Simulation summary

## In3Ga2P4Sb (space group R3m)
GGA-PBEsol results
remark: without LO-TO splitting
top optical phonon: 349 cm-1

## Al2AsSb (space group #115), uniaxially strained by -1% along [110]
HSE06 hybrid DFT results
computed smallest direct gap: 1.324 eV
energy relative to the unstrained cell: 0.575 meV/atom
uniaxial stress, positive in tension: -0.689 GPa

## Ti2NbMoSi4 (space group #25)
r2SCAN meta-GGA results
density of states within about 0.2 eV of the Fermi level: 0.507 states/eV per atom

## Hf4Sn2Bi5Sb (space group #42)
MACE-MPA-0 (machine-learned potential) results
transverse speed of sound in a polycrystal: 1.696 km/s
elastic Debye temperature: 191.8 K

## pyrochlore Lu2V2O7
HSE06 hybrid DFT results
volume: 11.0 Å³/atom

## CdSnPAs (space group #160)
HSE06 hybrid DFT results
energy of formation: -0.14 eV/atom

## RhIrCu4 (space group #123)
r2SCAN meta-GGA results
phonon-limited resistivity at 300 K: 13.6 μΩ cm

## MgZnGe2P4 (space group I-4)
r2SCAN meta-GGA results
remark: without LO-TO splitting
top optical phonon: 405 cm-1

## Cu2CdGeS2Te2 (space group #42)
r2SCAN meta-GGA results
remark: doubtful: the gap is so narrow that the bands may be inverted
hole mass (harmonic mean over directions): 0.217 m_e

## RhIn2 (space group #225)
rSCAN results
volume: 21.1 Å³/atom

## Ag2HgGeTe4 (space group #82), (001) biaxial strain, ε = +1.5%
r2SCAN meta-GGA results
remark: doubtful: the gap is so narrow that the bands may be crossed or inverted
computed smallest direct gap: 0.059 eV

## LuIr2Al3 (space group #191)
MACE-MPA-0 (machine-learned potential) results
lowest optical phonon at the zone centre (negative if imaginary): 24.78 cm⁻¹

## Ga2Al2N3P (space group #156)
PET-OMat-S (machine-learned potential) results
lowest optical phonon at the zone centre (negative if imaginary): 79.73 cm⁻¹

## Ni5Au (space group #123)
OFR2 results
density of states within about 0.2 eV of the Fermi level: 1.401 states/eV per atom
spin polarisation near the Fermi level: -74.65 %
largest spin moment on one atom: 0.672 μB

## MgZnO2 (space group #123), uniaxially strained by -1% along [110]
HSE06 hybrid DFT results
computed band gap: 3.48 eV
experiment: MgZnO2 (alloy, P63mc): band gap 4.5 eV (film)

## magnesium boron nitride (Mg3BN3) (space group #194)
vdW-DF2 results
volume: 12.8 Å³/atom
experiment: volume 12.46 Å³/atom (diffraction)

## HgI3 (space group #5)
GGA-PBEsol results
remark: without LO-TO splitting
top optical phonon: 141 cm-1

## ZrAu (space group P4/mmm), on the lattice of TiAu
GGA-PBEsol results
phonon-limited resistivity at 300 K: 8.4 μΩ cm

## Na3InP2 (space group Ibam), -1% biaxial strain in the (001) plane
r2SCAN meta-GGA results
volume: 24.4 Å³/atom
experiment: unstrained Na3InP2 (P21/c): volume 22.15 Å³/atom (diffraction)

## Hg2Mg4SeTe5 (space group #156), uniaxially strained by -0.8% along [11-20]
PET-OMat-S (machine-learned potential) results
remark: without LO-TO splitting
top optical phonon: 285 cm-1

## ZrTi3Au4Al4 (space group #12)
PET-OMat-S (machine-learned potential) results
volume: 17.0 Å³/atom

## K2AgAuTe2 (space group #187)
MACE-MPA-0 (machine-learned potential) results
bulk modulus: 23 GPa

## K4Na3LiS2Se2 (space group #42)
DFT-LDA results
energy of formation: -1.19 eV/atom

## AuAg (space group #187)
HSE12s results
remark: without LO-TO splitting
top optical phonon: 125 cm-1